Simulation summary

Task: estimate the DFT-PBE result for praseodymium oxide bromide [P4/nmm] (same cell size and shape as PrOCl).
Answer: mean distance to the nearest neighbour 2.613 Å and mean distance from the Br site to its 18 nearest neighbours 3.466 Å

Q: What does PET-OMat-S (machine-learned potential) give for InGaAlN₃ [Imm2]?
A: The elastic Debye temperature is 567.3 K.

Q: What does DFT-PBEsol give for rutile chromium(IV) oxide (relaxed from the Pnnm structure)?
A: The volume is 9.3 Å³ per atom.
When it is measured, the volume is 9.50 Å³/atom (diffraction).

Q: What does ADP (force field) give for ZrNb₅ [P2/m]?
A: The volume is 18.5 Å³ per atom.

Q: What does DFT-PBE give for GaYO₃ [R-3c] (remark: without LO-TO splitting)?
A: The highest zone-center phonon frequency is 674 cm⁻¹.

Task: estimate the PET-MAD-S 1.6+D3(BJ) (machine-learned potential) result for Sn₃S₂Se₄ [R3].
Answer: volume 25.0 Å³ per atom

Q: What does DFT-r2SCAN give for MgTiO3 [Pm-3m] (at 8 GPa) (remark: without LO-TO splitting)?
A: The highest zone-center phonon frequency is 717 cm⁻¹.
In experiments on MgTiO3 (R-3) at ambient pressure, the highest zone-centre phonon is 714 cm⁻¹ (powder, 293 K, Raman spectroscopy).

Task: estimate the PET-MAD-S 1.6 (machine-learned potential) result for AlGa₃Bi₄ [P-43m].
Answer: volume 32.2 Å³ per atom

Task: estimate the SevenNet-0 (machine-learned potential) result for Cs₂Sr₂BrCl₅ [I4/mmm].
Answer: volume 38.5 Å³ per atom

Task: estimate the LDA (VWN) result for lanthanum copper oxyselenide [P4/nmm] (-1.5% isotropic strain within the (110) plane).
Answer: mean electron effective mass 0.55 electron masses

Task: estimate the DFT-PBEsol result for VWN₂ [Imm2] (-1% isotropic strain within the (010) plane).
Answer: density of states within about 0.2 eV of the Fermi level 0.475 states/eV per atom, mean Fermi velocity 4.307 10⁵ m/s, energy relative to the unstrained cell 4.952 meV/atom and mean in-plane stress, positive in tension -8.528 GPa

Task: estimate the DFT-PBEsol result for Ti₂Ru₄PtAl₃ [R3m] (uniaxial strain ε = +3% along [0001]).
Answer: density of states within about 0.2 eV of the Fermi level 0.359 states/eV per atom

Task: estimate the MACE-MPA-0 (machine-learned potential) result for TaWCo₆ [P-6m2] (-2% isotropic strain within the (10-10) plane).
Answer: volume 11.6 Å³ per atom

Q: What does DFT-PBEsol give for anatase hafnium dioxide [I4₁/amd]?
A: The shear modulus (Hill average) is 49.28 GPa, the Young's modulus (Hill average) is 136.4 GPa and the energy relative to the Pca21 structure is 17.76 meV/atom.
Measurements on HfO2 (P21/c) find a shear modulus of 109.2 GPa (powder, sonic resonance at room temperature). Measurements on HfO2 (monoclinic, P21/c) find a Young's modulus of 240 GPa (298 K).

Task: estimate the DFT-PBE result for Ge₂SiN₄ [I-42d] (uniaxial strain ε = -3% along [100]).
Answer: energy relative to the unstrained cell 5.676 meV/atom and uniaxial stress, positive in tension -5.421 GPa

Q: What does DFT-PBEsol give for HfTi₃O₈ [P-4m2] (-1% isotropic strain within the (100) plane)?
A: The energy relative to the unstrained cell is 2.646 meV/atom and the mean in-plane stress, positive in tension is -3.365 GPa.

Q: What does DFT (LDA) give for lanthanum orthoniobate [P-4m2]?
A: The calculated band gap is 1.33 eV.
Measurements on LaNbO4 (monoclinic fergusonite, C2/c) find a band gap of 4.35 eV (powder, UV-vis diffuse reflectance).

Task: estimate the rVV10 result for WRe₃O₁₂ [Pmm2] (remark: doubtful).
Answer: formation energy -1.81 eV per atom

Q: What does DFT (LDA) give for GeSi₅N₈ [Pm] (-2.4% isotropic strain within the (010) plane)?
A: The calculated band gap is 3.67 eV.

Task: estimate the SevenNet-l3i5 (machine-learned potential) result for W₄GaSe₈ [F-43m].
Answer: bulk modulus 81 GPa

Q: What does rVV10 give for InB2N2P [Cm]?
A: The formation energy is -0.21 eV per atom.

Q: What does DFT-PBEsol give for ScInN2 [C2/m] (remark: doubtful)?
A: The mean electron effective mass is 0.42 electron masses.

Q: What does vdW-DF-cx give for C14 ZrMn₂ (FM)?
A: The volume is 13.8 Å³ per atom.

Q: What does vdW-DF-cx give for WSeTe [P-3m1]?
A: The calculated smallest direct gap is 1.304 eV.

Task: estimate the PET-OMat-S (machine-learned potential) result for Pb2ZrTiO6 [P4mm].
Answer: lowest optical phonon at the zone centre (negative if imaginary) 35.23 cm⁻¹

Q: What does DFT-PBE give for Y₄P₃F₃ [P2/m]?
A: The volume is 22.2 Å³ per atom.

Task: estimate the HSE03 result for YAl2N3 [P-3m1].
Answer: calculated smallest direct gap 2.323 eV

Q: What does DFT-r2SCAN give for HfNb₃O₈ [Immm]?
A: The formation energy is -3.02 eV per atom.

Q: What does DFT-HSE06 give for Nd₂NiO₄ [Fmmm]?
A: The net magnetic moment is 0.00 μB per atom.

Q: What does DFT-PBE give for Ge₃Si₃N₈ [P-6]?
A: The lattice constant a is 7.915 Å, the lattice constant c is 3.026 Å, the density is 4.189 g/cm³, the mean distance to the nearest neighbour is 1.781 Å, the shortest distance from Ge to its first shell of neighbours is 1.845 Å and the longest distance from Ge to its first shell of neighbours is 1.878 Å.

Task: estimate the HSE06@PBE result for GaAlO₃ [R-3].
Answer: calculated band gap 5.87 eV
In experiments on GaAlO3 (alloy, R-3c), the band gap is 6.45 eV (film, XPS energy-loss onset).

Task: estimate the DFT-r2SCAN result for WMoO₄ [P-42₁m].
Answer: calculated band gap 0.00 eV